Computed values

compound; space group; theory; remark; result; experimental value
YGa; Cmcm, orthorhombic; rev-vdW-DF2; -; "lattice constant a 4.308 Å; lattice constant b 10.840 Å; lattice constant c 4.043 Å"; a = 4.302, b = 10.86, c = 4.073 Å (on the paper's own axes)
lithium triniobate; P21/c, monoclinic; revPBE+D3; -; "lattice constant a 7.486 Å; lattice constant b 5.018 Å; lattice constant c 15.296 Å; cell angle β 107.21 degrees"; a = 7.459, b = 5.034, c = 15.27 Å (crystal structure determination, on the paper's own axes)
Co2MnGe; Fm-3m; B3LYP; -; lattice constant a 5.777 Å; a = 5.743 Å (L2_1 Heusler, bulk)
vulcanite CuTe; Pmmn; optB86b-vdW; -; "lattice constant a 3.208 Å; lattice constant b 3.993 Å; lattice constant c 7.059 Å"; a = 3.149, b = 4.086, c = 6.946 Å (on the paper's own axes)
2H-tin disulfide; P-3m1, trigonal; vdW-DF3-opt2; -; "lattice constant a 3.683 Å; lattice constant c 5.830 Å"; a = 3.64, c = 5.87 Å (trigonal)
ThO2; Fm-3m; AM05; -; lattice constant a 5.566 Å; a = 5.595 Å (fcc)
beryl (Be3Al2Si6O18); -; DFT-HSE06; -; "lattice constant a 9.214 Å; lattice constant c 9.200 Å"; a = 9.2, c = 9.15 Å (beryl)
osmium diselenide; Pa-3, cubic; OFR2; -; lattice constant a 5.952 Å; a = 5.93 Å (C2 (pyrite type))
Li(H2SeO3)(HSeO3); Pc; DFT-PBE; -; "lattice constant a 5.567 Å; lattice constant b 8.490 Å; lattice constant c 7.199 Å"; -
CsDyCdSe3; Cmcm; revPBE; -; "lattice constant a 4.352 Å; lattice constant b 16.819 Å; lattice constant c 11.338 Å"; a = 4.242, b = 15.827, c = 11.083 Å (153 K, diffraction, on the paper's own axes)
europium oxysulfate; C2/c, monoclinic; optB88-vdW; -; "lattice constant a 13.725 Å; lattice constant b 4.232 Å; lattice constant c 8.209 Å; cell angle β 107.72 degrees"; -
monoclinic indium niobate; -; rev-vdW-DF2; -; "lattice constant a 4.869 Å; lattice constant b 5.831 Å; lattice constant c 5.175 Å; cell angle β 91.01 degrees"; a = 4.836, b = 5.771, c = 5.144 Å (powder X-ray diffraction, on the paper's own axes)
spinel cadmium indate; -; HSEsol; -; lattice constant a 9.109 Å; a = 9.115 Å (spinel)
Sm2Ti2O5S2; I4/mmm, tetragonal; DFT-HSE06; -; "lattice constant a 3.803 Å; lattice constant c 23.071 Å"; a = 3.819, c = 22.964 Å (diffraction)
zinc-blende manganese sulfide; -; r2SCANh; -; lattice constant a 5.585 Å; a = 5.615 Å (zinc blende, diffraction reference card)
rock-salt barium oxide; Fm-3m, cubic; LAK; -; lattice constant a 5.604 Å; a = 5.5 Å (fcc)
body-centered cubic sodium; -; SCAN; -; lattice constant a 4.197 Å; a = 4.291 Å (bcc)
Ca3Fe2Si3O12; Ia-3d; r2SCAN+rVV10; -; lattice constant a 12.030 Å; a = 12.048 Å (298 K, X-ray powder diffraction)
orthorhombic iron disilicide; -; vdW-DF3-opt2; -; "lattice constant a 9.851 Å; lattice constant b 7.742 Å; lattice constant c 7.790 Å"; a = 9.877, b = 7.8, c = 7.832 Å (300 K, neutron powder diffraction, on the paper's own axes)
CeS; Fm-3m; PBE+D3; -; lattice constant a 5.618 Å; a = 5.778 Å
alpha-nickel(II) sulfide; P63/mmc, hexagonal; r2SCAN+D3; D3 may have made this false; "lattice constant a 3.446 Å; lattice constant c 5.372 Å"; a = 9.62 Å (β, hexagonal)
lithium hydroxide; P4/nmm, tetragonal; r2SCAN0; -; "lattice constant a 3.486 Å; lattice constant c 4.306 Å"; a = 3.553, c = 4.348 Å
low-temperature germanium disulfide; Fdd2, orthorhombic; r2SCAN+D3; -; "lattice constant a 11.760 Å; lattice constant b 22.523 Å; lattice constant c 6.891 Å"; a = 11.66, b = 22.34, c = 6.86 Å (diffraction, on the paper's own axes)
rock-salt RbF; Fm-3m; AM05; -; lattice constant a 5.690 Å; a = 5.652 Å (fcc, 298 K)